With PBEsol+D3, we obtain for Cd7Se3Te4 (space group R3m) (remark: doubtful: the gap is so narrow that the bands may be inverted) an average electron effective mass of 0.05 mₑ.
Calculations on orthorhombic NiSeO4 (space group Cmcm, orthorhombic) with DFT-r2SCAN (remark: not the ground state) yield a formation energy per atom of -0.9 eV/atom.
Calculations on triclinic C15H10Te2 (space group P-1, triclinic) with r2SCAN+D3(BJ) yield an average volume per atom of 12 A^3/atom.
With MS2, we obtain for cubic Sr3WO6 (space group Fm-3m, cubic) (at a pressure of 3 GPa) a theoretical energy gap of 3.1 eV.
With rev-vdW-DF2, we obtain for orthorhombic CrSCl (space group Pmmn, orthorhombic) a largest atomic spin magnetic moment of 2.884 Bohr magnetons, an E_MCA (positive: easy axis, negative: easy plane) of -0.008 meV per atom, a magnetocrystalline anisotropy constant K (K > 0 for an easy axis) of -0.067 MJ/m³ and an orbital magnetic moment of the most magnetic element of -0.021 Bohr magnetons.
With DFT-HSE06, we obtain for monoclinic Na6Fe2O5 (space group Cm, monoclinic) a theoretical energy gap of 2.5 eV.
With DFT-r2SCAN, we obtain for tetragonal Li2MgSiS4 (space group I-4, tetragonal) (+2% equibiaxial strain in (001), other strain components zero) (remark: doubtful) a directional harmonic mean hole mass ⟨1/mh*⟩⁻¹ of 1.406 mₑ.
When LiAlSe2 (Pna21) is measured, the band gap is 3.6 eV (powder, optical band gap). With DFT-HSE06, we obtain for tetragonal LiAlSe2 (space group I-42d, tetragonal) a theoretical minimum direct band gap of 4.000 eV and a directional harmonic mean hole mass ⟨1/mh*⟩⁻¹ of 0.565 mₑ.
With MACE-MPA-0 (machine-learned potential), we obtain for YCuAl4Ge2 (space group R-3m) (remark: without LO-TO splitting) a maximum zone-center phonon frequency (no LO-TO splitting) of 279 cm^-1.
Calculations on trigonal La2Cu6Ga (space group P-3m1, trigonal) with DFT-r2SCAN yield a D(E) averaged from about 0.2 eV below to about 0.2 eV above EF of 0.480 states/eV per atom.
Calculations on orthorhombic Zr3Ti2Si3 (space group Cmcm, orthorhombic) (biaxially strained by -0.5% in the (100) plane) with DFT-r2SCAN yield an average volume per atom of 18 A^3/atom.
Calculations on Sc3Fe2Mn6Ni (space group R-3m) with PET-OMat-S (machine-learned potential) yield a minimum optical phonon frequency ω_min at the Γ point (imaginary modes negative) of 112.3 cm^-1.
Calculations on orthorhombic Ta3Mo5 (space group Imm2, orthorhombic) with DFT-PBEsol yield a formation energy per atom of -0.2 eV/atom.
With DFT-HSE06, we obtain for LaFe2Si (space group P63/mmc) (remark: doubtful: the cell isn't fully relaxed) a C13 of 49.69 GPa, a C33 of 61.05 GPa, a C44 of 26.35 GPa, a largest atomic spin magnetic moment of 2.901 Bohr magnetons, a Voigt-Reuss-Hill Poisson ratio ν_VRH of 0.291 and a longitudinal acoustic velocity (polycrystalline average) of 4.627 km/s.
With DD-r2SCANH, we obtain for C7H10N2O2 (space group P-1) (at 4 GPa) a theoretical minimum direct band gap of 7.486 eV.
When MnTe2 (Pa-3) is measured, the formation enthalpy is -125.6 kJ/mol. Calculations on pyrite-type MnTe2 (space group Pa-3) with DFT-r2SCAN (remark: doubtful: it includes the strain energy of another functional's geometry) yield a formation energy per atom of -0.4 eV/atom.
With PET-OMAD-S (machine-learned potential), we obtain for tetragonal CaAl2Te4 (space group I422, tetragonal) (biaxially strained by +1% in the (110) plane) an average volume per atom of 31 A^3/atom.
With WC, we obtain for rhombohedral Rb2PbSe2O8 (space group R-3m, rhombohedral) an average volume per atom of 16 A^3/atom.
Calculations on rhombohedral MgB2GeO6 (space group R-3, rhombohedral) ([1-100], [0001] shear strain component = +3%) with TPSS yield a directional harmonic mean hole mass ⟨1/mh*⟩⁻¹ of 1.482 mₑ, a strain energy per atom of 1.750 meV per atom and a shearing stress (τ) of 2.122 GPa.
With HSE06+D3(BJ), we obtain for triclinic C16H10HgN4O2 (space group P-1, triclinic) (at a pressure of 1 GPa) a theoretical energy gap of 2.5 eV.
Calculations on triclinic Co2NiPd2Al5 (space group P-1, triclinic) with DFT-r2SCAN yield a calculated density of 6.911 g/cm3, a mean nearest-neighbour distance of 2.467 Å, a cell parameter a of 6.512 Å, a lattice constant b of 6.592 Å, a unit-cell edge length c of 6.603 Å and a mean Pd-site bond distance (CN = 14) of 2.730 Å.
Calculations on cubic MnRuRhGe (space group F-43m, cubic) with DFT (LDA) yield a Voigt-Reuss-Hill Poisson ratio ν_VRH of 0.327, a longitudinal acoustic velocity (polycrystalline average) of 6.042 km/s, an isotropic aggregate VS of 3.061 km/s and a ΘD (elastic) of 434.9 K.
Calculations on orthorhombic Pt5Ni3 (space group Cmmm, orthorhombic) with MS-B86bl yield a net magnetic moment μ of 0.5 μ_B/atom.
Calculations on orthorhombic TiNb3P4 (space group Pmm2, orthorhombic) with DFT-PBEsol yield a formation energy per atom of -0.9 eV/atom.